Computed values

| Compound | Symmetry | Functional | Remark | Result | experiment |
|---|---|---|---|---|---|
| LaVOTe2 | C2/m | r²SCAN+rVV10 | - | largest atomic moment 2.17 μB; magnetisation 0.23 T; size of the spin polarisation at Fermi level 81 %; lead of parallel spins over the best other order 5 meV per magnetic atom | - |
| ZnVO3 | C2/c | r²SCAN+U | the magnetic order is undecided | largest atomic moment 0.82 μB; magnetisation 0.22 T; lead of parallel spins over the best other order 1 meV per magnetic atom | - |
| ZrMn6Ge6 | P6/mmm | r2SCAN meta-GGA | - | largest atomic moment 2.44 μB; magnetisation 0.00 T; size of the spin polarisation at Fermi level 0.00 %; lead of parallel spins over the best other order -11 meV per magnetic atom | ordered moment = 2.15 μB (for Mn, 2 K, neutron powder diffraction) |
| Ti2Fe4Al3 | P-3m1 | r2SCAN meta-GGA | the magnetic order is undecided | largest atomic moment 1.29 μB; magnetisation 0.10 T; size of the spin polarisation at Fermi level 97 %; lead of parallel spins over the best other order -56 meV per magnetic atom | - |
| vanadium(IV) oxide(B) | C2/m | HSE06 hybrid DFT | the magnetic order is undecided | largest atomic moment 0.80 μB; magnetisation 0.00 T; lead of parallel spins over the best other order -1 meV per magnetic atom | - |
| Mn5Ga6 | C2/m | r2SCAN meta-GGA | - | largest atomic moment 3.54 μB; magnetisation 0.00 T; size of the spin polarisation at Fermi level 0.00 % | - |
| 3R-silver iron oxide | - | r²SCAN+U | - | largest atomic moment 4.01 μB; magnetisation 0.00 T; lead of parallel spins over the best other order -12 meV per magnetic atom | - |
| Nb3MoO6 | P1 | r²SCAN+U | - | largest atomic moment 1.18 μB; magnetisation 0.00 T; size of the spin polarisation at Fermi level 0.00 % | - |